| compound | space group | case | measured | functional | remark | volume [Å³ per atom] |
|---|---|---|---|---|---|---|
| orthorhombic GeIrNiSi | Pmc21, no. 26 | - | - | r²SCAN+rVV10 | - | 13.7 |
| tetragonal HfNi2Si2 | I4/mmm, no. 139 | - | - | DFT (r2SCAN) | - | 13.3 |
| rhombohedral Al2As3In5P4 | R3m, no. 160 | +2.4% biaxial strain in the (0001) plane | - | DFT (PBEsol) | - | 25.9 |
| rhombohedral Ca2NiRh3 | R-3m, no. 166 | +1% uniaxial strain along [1-100] | - | hybrid DFT (HSE06) | - | 17.0 |
| orthorhombic GaMg2Si | Amm2, no. 38 | - | - | DFT-LDA | - | 18.5 |
| trigonal S4Se6Sn4Ti | P3m1, no. 156 | at 1 GPa | - | DFT-LDA | - | 22.0 |
| tetragonal HfP2Si2Ta | P4mm, no. 99 | - | - | AM05 | - | 15.4 |
| SnSi5 | I-4m2 | - | - | PET-OMAD-S (machine-learned potential) | - | 22.1 |
| rhombohedral BaGa2H6 | R3m, no. 160 | - | - | r²SCAN+rVV10 | - | 15.9 |
| tetragonal Pd3W | I4/mmm, no. 139 | at 5 GPa | - | EAM (force field) | - | 15.3 |
| rhombohedral CaPt3SrZn | R3m, no. 160 | at 10 GPa | - | DFT (PBEsol) | - | 17.4 |
| monoclinic AlInPSb | Pm, no. 6 | - | - | DFT (PBEsol) | - | 26.9 |
| tetragonal Ge2RhRuSr2 | P-4m2, no. 115 | - | - | PET-OMat-S (machine-learned potential) | doubtful: it relaxed to a cell whose proportions differ from the given one's by over 8% | 25.5 |
| AgPS | Pnma | - | - | DFT (PBEsol) | - | 20.1 |
| orthorhombic AlN2Sc | Cmmm, no. 65 | - | - | HISS | - | 12.7 |
| cubic Ge2Ni | Fm-3m, no. 225 | - | - | DFT-LDA | - | 14.9 |
| Ti6Al2InN3 | C2/m | - | - | hybrid DFT (HSE06) | - | 13.4 |
| rhombohedral NiSi4Ta | R-3m, no. 166 | - | - | PET-OMat-S (machine-learned potential) | - | 15.0 |
| rhombohedral MgP2Zr | R-3m, no. 166 | - | - | DFT (r2SCAN) | - | 19.0 |
| KLiTa2O6 | Fm-3m | - | - | DFT (PBEsol) | - | 12.4 |
| C11b PdZr2 | - | - | volume = 19.87 Å³/atom (diffraction) | DFT (r2SCAN) | - | 20.0 |
| monoclinic Pb3SnTe4 | C2/m, no. 12 | - | - | LAK | - | 36.9 |
| B33 NiTi | - | -1.5% biaxial strain in the (001) plane | unstrained NiTi (P21/m): volume = 13.68 Å³/atom (diffraction) | hybrid DFT (HSE06) | - | 13.2 |
| In3Al2P5 | I-4m2 | - | - | MACE-MPA-0 (machine-learned potential) | - | 24.1 |
| tetragonal GeO4Sn | I-4m2, no. 119 | +1% biaxial strain in the (001) plane | - | PET-OMAD-S (machine-learned potential) | - | 12.3 |
| tetragonal H4KPt2Rb3 | P-4m2, no. 115 | -1.6% uniaxial strain along [100] | - | DFT (PBEsol) | - | 25.1 |
| SrLaCuIn | F-43m | - | - | r²SCAN+SOC | - | 29.0 |
| tetragonal As2CuGe | I-42d, no. 122 | - | - | hybrid DFT (HSE06) | - | 21.5 |
| tetragonal AgCuMgSiTe4 | I-4, no. 82 | - | - | PET-OMat-S (machine-learned potential) | - | 30.1 |
| orthorhombic Sb2Se3 | - | +2% uniaxial strain along [001] | unstrained Sb2Se3 (Pnma): volume = 26.92 Å³/atom (diffraction) | rVV10 | - | 29.1 |
| orthorhombic Br3Fr4I | Cmmm, no. 65 | - | - | PET-MAD-S 1.6 (machine-learned potential) | doubtful: it relaxed to a cell whose proportions differ from the given one's by over 8% | 53.3 |
| HfZr2N | C2 | -0.5% uniaxial strain along [100] | - | DFT (PBEsol) | - | 17.5 |